Computed values

rhombohedral BiRbTeS in R3m, No. 160 was studied in HSE, where its theoretical least direct gap equals 2.02 eV.
orthorhombic NbAgK2O4 in Amm2, No. 38 was studied in r²SCAN, where its theoretical least direct gap equals 2.14 eV.
Within HSE06+D3, CuGe2P3 in Imm2 is found to have a theoretical least direct gap of 0.53 eV, a density of 4.51 g/cm³ and an energy above competing phases of 8 meV/atom. Experiment gives CuGe2P3 (E1, F-43m) an optical gap of 0.9 eV (powder, 300 K, diffuse reflection). Experiment gives CuGe2P3 (phase not stated) a density of 4.318 g/cm³.
Na5VS4Cl2 in Amm2 was studied in HSE, where its theoretical least direct gap equals 2.44 eV.
rhombohedral CuLuS2 in R3m, No. 160 was studied in HSE, where its theoretical least direct gap equals 3.19 eV.
orthorhombic Zn2MgO3 in Cmc2_1, No. 36 was studied in HSE, where its theoretical least direct gap equals 3.41 eV, its density equals 4.73 g/cm³ and its energy above competing phases equals 25 meV/atom. When Zn2MgO3 (alloy, P63mc) is measured, the band gap is 3.99 eV (film, optical transmission).
Within HSE, CsRbS in Pnma is found to have a theoretical least direct gap of 3.32 eV.
Within HSE, tetragonal ZnRa2N2 in I4/mmm, No. 139 is found to have a theoretical least direct gap of 1.14 eV and a theoretical band gap with spin-orbit coupling of 0.97 eV.
orthorhombic Al2Na3As3 in Pmmn, No. 59 was studied in HSE, where its theoretical least direct gap equals 1.03 eV.
tetragonal ZnFeRbAs2 in I-4m2, No. 119 was studied in HSE, where its theoretical least direct gap equals 1.09 eV.
trigonal GaSi2As in P3m1, No. 156 was studied in r²SCAN, where its theoretical least direct gap equals 0.88 eV.
Ba2SrWO6 in C2/m was studied in HSE, where its theoretical least direct gap equals 4.45 eV.
monoclinic BaTeO2F4 in Cm, No. 8 was studied in r²SCAN, where its theoretical least direct gap equals 3.21 eV.
tetragonal Cd4AgP3 in P4/mmm, No. 123 was studied in r²SCAN, where its theoretical least direct gap equals 0.49 eV.
cubic Ca2NH in Fd-3m, No. 227 was studied in HSE, where its theoretical least direct gap equals 2.51 eV, its density equals 2.47 g/cm³ and its energy above competing phases equals -39 meV/atom.
Na2TiTeO6 in R3 was studied in HSE, where its theoretical least direct gap equals 4.59 eV, its theoretical band gap with spin-orbit coupling equals 4.49 eV, its density equals 4.24 g/cm³ and its energy above competing phases equals -35 meV/atom.
orthorhombic BiSBr in Pmmn, No. 59 was studied in HSE06+D3, where its theoretical least direct gap equals 2.15 eV, its density equals 6.11 g/cm³ and its energy above competing phases equals 79 meV/atom. Experimentally, BiSBr (Pnma) has a smallest direct gap of 2.03 eV (film, photothermal deflection spectroscopy) and a density of 6.83 g/cm³ (298 K, X-ray).
Within HSE, NaTlSe in P4/nmm is found to have a theoretical least direct gap of 1.78 eV.
Within r2SCAN+rVV10, orthorhombic K3BP2 in Immm, No. 71 is found to have a theoretical least direct gap of 2.18 eV.
Within HSE, tetragonal Na3SbS4 in P-42_1c, No. 114 is found to have a theoretical least direct gap of 3.10 eV.
tetragonal PbTiO3 in P4mm was studied in HSE, where its theoretical least direct gap equals 3.58 eV.
rhombohedral PbBr2 in R-3m, No. 166 was studied in HSE, where its theoretical least direct gap equals 3.40 eV. Experiment gives PbBr2 (Pnma) a band gap of 4.1 eV (8 K, two-photon excitation spectroscopy).
Within HSE, orthorhombic Hf2NaN3 in Cmcm, No. 63 is found to have a theoretical least direct gap of 1.63 eV and a density of 8.04 g/cm³.
Within HSE, rhombohedral ordered Rb0.5Na0.5BCl4 in R-3m, No. 166 is found to have a theoretical least direct gap of 6.98 eV.